How well do first-principles methods describe K4Nb8SiO18(PO4)4 (P-4m2)?

Volume: experiment: 14.14 Å³/atom (diffraction) | calculated: DFT (r2SCAN) 14.17 Å³/atom